formula, symmetry, system, theory, remark, highest Γ-point phonon frequency [cm-1], observed
4H-SiC, "P63mc, no. 186", +2.4% uniaxial strain parallel to [1-100], DFT-PBE, without LO-TO splitting, 886, "unstrained SiC (3-layer polytype, F-43m): highest zone-centre phonon 795 cm⁻¹ (Raman)"
HfZrNb2O8, "P-4m2, no. 115", -, SevenNet-0 (machine-learned potential), without LO-TO splitting, 545, -
ordered Cd0.5Hg0.5Te, "P-4m2, no. 115", +2% uniaxial strain parallel to [100], PW91, without LO-TO splitting, 135, -
HfZrTiN3, "P3m1, no. 156", -, SevenNet-l3i5 (machine-learned potential), without LO-TO splitting, 551, -
AgScO2, P3m1, -, DFT (LDA), without LO-TO splitting, 715, -
hexagonal La2O2S, -, -, MACE-MPA-0 (machine-learned potential), without LO-TO splitting, 374, -
InScAl2N4, "P3m1, no. 156", -, PET-MAD-S 1.6 (machine-learned potential), without LO-TO splitting, 825, -
PbCdSSe, "P63mc, no. 186", -0.75% uniaxial strain parallel to [0001], DFT-PBE, without LO-TO splitting, 208, -
Bi2Te3, "R-3m, no. 166", "biaxial ε_∥ = -0.8%, (0001) plane", PBE+D3(BJ), without LO-TO splitting, 142, "unstrained Bi2Te3 (R-3m): highest zone-centre phonon 134 cm⁻¹ (single crystal, 298 K, A1g Raman mode, bulk, Raman spectroscopy)"
Y2Ni3PCl, R3m, -, MACE-MPA-0 (machine-learned potential), doubtful: it relaxed to a cell whose proportions differ from the given one's by over 8%; without LO-TO splitting, 340, -
rock-salt ZrN, Fm-3m, -, DFT (LDA), without LO-TO splitting, 513, -
NbS2, -, "2D slab, +1.5% equibiaxial in-plane strain", DFT-PBE, without LO-TO splitting, 368, -
Au3Cu3Sn2, Pmm2, -, MACE-MPA-0 (machine-learned potential), doubtful: it relaxed to a cell whose proportions differ from the given one's by over 8%; without LO-TO splitting, 181, -
BiInSe3, -, 2D slab, MACE-MPA-0 (machine-learned potential), without LO-TO splitting, 217, -
GeSe, -, "2D slab, uniaxial strain ε_xx = +0.75%, x ∥ shortest lattice vector", DFT-PBE, without LO-TO splitting, 232, -
B3 AlP, -, "biaxial ε_∥ = +0.8%, (001) plane", DFT-r2SCAN, without LO-TO splitting, 437, unstrained AlP (F-43m): zone-centre TO phonon 13.2 THz
CdIn2S4, "Fd-3m, no. 227", -, DFT-PBE, without LO-TO splitting, 335, "highest zone-centre phonon 374 cm⁻¹ (spinel, 76 K, A1g, Raman)"
Pd3Cd3P2, "Pm, no. 6", -, PET-OMAD-S (machine-learned potential), without LO-TO splitting, 364, -
ordered Sn0.5Ge0.25Si0.25, "Pmm2, no. 25", "biaxial ε_∥ = -2%, (001) plane", PET-OMat-S (machine-learned potential), without LO-TO splitting, 330, -
Ge2V3C3Sn2, P3m1, -, MACE-MPA-0 (machine-learned potential), without LO-TO splitting, 555, -
Ga5AlN6, "P31m, no. 157", "(0001) plane strained biaxially by +1.5%, remaining dimensions unchanged", DFT-PBE, without LO-TO splitting, 650, -
FePtNi, "P3m1, no. 156", -, EAM (force field), without LO-TO splitting, 275, -
Ga2CS, "P3m1, no. 156", "biaxial ε_∥ = +3%, (0001) plane", DFT-PBE, without LO-TO splitting, 615, -
Ba2SrTi3O9, "P-3m1, no. 164", -, rigid-ion Morse (force field), without LO-TO splitting, 760, -
δ′-LiAl3, Pm-3m, +6.75% shear strain between [001] and [110], CHGNet 0.3.0 (machine-learned potential), without LO-TO splitting, 336, -
Ir7Ni, "C2/m, no. 12", -, GFN1-xTB (tight binding), without LO-TO splitting, 140, -
ordered WSe1.5S0.5, -, "2D slab, -1% equibiaxial in-plane strain", PET-OMAD-S (machine-learned potential), without LO-TO splitting, 394, -
MgHgZn2O4, P3m1, -, DFT-PBE, without LO-TO splitting, 557, -
ordered In0.75Ga0.25P, "Cmmm, no. 65", -, DFT-r2SCAN, without LO-TO splitting, 290, -
zinc blende Sn0.5Ge0.5, -, "biaxial ε_∥ = -1.5%, (001) plane", GFN1-xTB (tight binding), without LO-TO splitting, 234, -
InSe, Pnnm, on the lattice of InS, DFT-PBEsol, without LO-TO splitting, 245, "unstrained InSe (gamma (layered), R3m): highest zone-centre phonon 227 cm⁻¹ (Raman)"
Hg2Be2S3Se, "P3m1, no. 156", -, DFT-PBE, without LO-TO splitting, 601, -